When C8H8ClNO2 (space group P21) is calculated with r2SCAN+rVV10, the electron density-of-states effective mass is 8.2 m_e, the Nc at 300 K is 5.9e+20 cm^-3, the energy separation between the two lowest conduction bands is 0.00 eV, the hole mass is 17 m_e, the m*_DOS,h is 14 m_e and the effective DOS Nv (T = 300 K) is 1.4e+21 cm^-3.
When Na2Pb2USe6 (space group C2/m) is calculated with HSE, the calculated direct band gap is 1.64 eV, the calculated band gap including spin-orbit coupling is 1.40 eV and the calculated minimum direct band gap with spin-orbit coupling is 1.40 eV.
We ran r²SCAN on InIr2La2 (space group P4/mbm, #127) and found that its mean La Bader volume is 20.9 Å^3, its mean Ir Bader volume is 25.9 Å^3 and its mean In Bader volume is 25.4 Å^3.
We ran r2SCAN+rVV10 on AuPRbS2Se (space group C2/m, #12) and found that its first-neighbor distance r(P–S) is 2.07 Å, its first-neighbor distance r(P–Se) is 2.14 Å, its first-neighbor distance r(Au–S) is 2.30 Å and its first-neighbor distance r(Rb–S) is 3.46 Å.
When Ra2LuReO6 (space group Fm-3m) is calculated with r²SCAN, the magnetic moment per atom is 0.0 Bohr magnetons per atom.
We ran r²SCAN on CaMg2Pd9 (space group P4/mmm, #123) and found that its Pd 4d electron count per atom (filled states) is 9.5 and its band center ε_4d − EF of occupied Pd states is -2.46 eV.
We ran r2SCAN+rVV10 on CuSe4S2Br2 (space group P-1) and found that its hole effective mass at 13° from the normal to the ac plane is 2.3 m_e, its mh* (13° from c) is 4.1 m_e and its hole mass 13° off the a-axis is 4.7 m_e.
We ran r2SCAN + SOC on Se8TaV3 (space group R-3m, #166) and found that its magnetocrystalline anisotropy constant is -1.85 MJ/m³, its E_MCA is -1.0 meV per magnetic atom and its spin part of the magnetisation is 0.18 T.
When O6Rb (space group C2/c, #15) is calculated with r²SCAN, the electron effective mass m* is 2.10 m_e.
When niobium(IV) oxide (space group P-1, #2) is calculated with r²SCAN, the electronic DOS at the Fermi energy is 0.23 per eV per atom.
We ran r²SCAN on Al5Zn (space group P4/mmm, #123) and found that its mean Zn Bader volume is 16.9 Å^3 and its mean Al Bader volume is 15.5 Å^3.
When B2GeRh5Zn2 (space group P4/mbm, #127) is calculated with r²SCAN, the electronic DOS at the Fermi energy is 0.21 per eV per atom.
When spinel CuRh2S4 is calculated with r²SCAN, the ε″ (interband, 3 eV) is 15 and the ε″ (interband, 5 eV) is 4.5.
We ran r2SCAN+U on Ce4O10W (space group I4/m, #87) and found that its volume per atom is 13 Å³ per atom.
When Cu2O8Pd3 (space group C2/m, #12) is calculated with r²SCAN, the calculated direct band gap is 0.51 eV.
When MgNi2Sc6 (space group Immm, #71) is calculated with r²SCAN, the plasma energy ħω_p is 1.45 eV, the root-mean-square Fermi velocity is 1.16 ×10⁵ m/s, the product of resistivity and mean free path is 31.0 ×10⁻¹⁶ Ω m², the minimum plasma frequency is 1.28 eV, the largest intraband plasma frequency is 1.69 eV and the ρλ product along the best axis is 26.3 ×10⁻¹⁶ Ω m².
When Ru9V2W (space group R3m, #160) is calculated with r²SCAN, the volume-normalized absorption cross section of a small nanosphere in water (400–700 nm) is 6.4 μm²/μm³ and the volume-normalized absorption cross section of a small nanosphere in water (700–1350 nm) is 2.5 μm²/μm³.
When H4INa (space group Immm, #71) is calculated with r2SCAN+rVV10, the E_hull is 47 meV atom⁻¹, the E_coh is 2.43 eV/atom, the mass density is 2.07 g/cm3 and the SOC-corrected formation energy is -0.442 eV/atom.
We ran r2SCAN+rVV10 on Au2NaRb3Sb2 (space group Pm, #6) and found that its splitting of the top two valence bands is 0.32 eV.
We ran r2SCAN+rVV10 on LiAgHg2Br6 (space group R-3) and found that its electron density-of-states effective mass is 0.35 m_e, its Nc at 300 K is 5.1e+18 cm^-3, its energy separation between the two lowest conduction bands is 0.70 eV, its hole mass is 2.3 m_e, its m*_DOS,h is 4.9 m_e and its effective DOS Nv (T = 300 K) is 2.7e+20 cm^-3.
We ran r²SCAN on In4O9Ra3 (space group R-3m, #166) and found that its In 5s electron count per atom (filled states) is 0.6, its centre of gravity of the occupied In 5s states with respect to the top of the valence band is -4.71 eV, its In 5p electron count per atom (filled states) is 0.8, its centre of gravity of the occupied In 5p states with respect to the top of the valence band is -2.83 eV, its O 2p electron count per atom (filled states) is 5.1 and its centre of gravity of the occupied O 2p states with respect to the top of the valence band is -1.50 eV.
When F5SrY (space group P4/mmm, #123) is calculated with r²SCAN, the EFG tensor eigenvalue Vzz for Sr is 1.52 ×10²¹ V/m², the (Vxx − Vyy)/Vzz at the Sr site is 0.00, the abs(CQ) for Sr is 11.2 MHz, the highest Sr NQR frequency is 1.87 MHz, the EFG tensor eigenvalue Vzz for Y is 1.74 ×10²¹ V/m² and the (Vxx − Vyy)/Vzz at the Y site is 0.00.
We ran r²SCAN on Ba4CaNb3O12 (space group Im-3m) and found that its K is 148 GPa.
When K2O8P2U (space group P-3, #147) is calculated with r2SCAN+U, the EFG tensor eigenvalue Vzz for K is -2.58 ×10²¹ V/m², the (Vxx − Vyy)/Vzz at the K site is 0.00, the abs(CQ) for K is 3.76 MHz, the highest K NQR frequency is 1.88 MHz, the EFG tensor eigenvalue Vzz for P is -2.70 ×10²¹ V/m² and the (Vxx − Vyy)/Vzz at the P site is 0.00.
We ran r²SCAN on Sr3(PO4)2 (space group P21/c) and found that its first-neighbor distance r(P–O) is 1.53 Å and its first-neighbor distance r(Sr–O) is 2.42 Å.
We ran r²SCAN on Tb(SO4)F·H2O (space group P21/c) and found that its volume per atom is 11 Å³ per atom. As measured, it has a volume of 10.67 Å³/atom (293 K, diffraction).
We ran r²SCAN on HoZn5 (space group P63/mmc, #194) and found that its volume per atom is 16 Å³ per atom.
We ran r2SCAN+rVV10 on RbTlSnCl4 (space group I4mm) and found that its ab-plane hole mass is 0.14 m_e.
We ran HSE on C26H24MnN6O2S2 (space group P-1, #2) and found that its calculated direct band gap is 3.42 eV.
When KYbW2O8 (space group C2/c) is calculated with r²SCAN, the electron effective mass m* is 44.00 m_e.
When Zr6FeAl2 (space group P-62m) is calculated with r²SCAN, the first-neighbor distance r(Zr–Fe) is 2.60 Å and the first-neighbor distance r(Zr–Al) is 2.95 Å.
We ran r²SCAN on CNTi2 (space group P4/mmm, #123) and found that its ε″ (interband, 0.5 eV) is 23, its ε″ (interband, 0.75 eV) is 18, its ε″ (interband, 1 eV) is 10, its ε″ (interband, 1.25 eV) is 7.5, its ε″ (interband, 1.5 eV) is 6.5 and its ε″ (interband, 2 eV) is 6.5.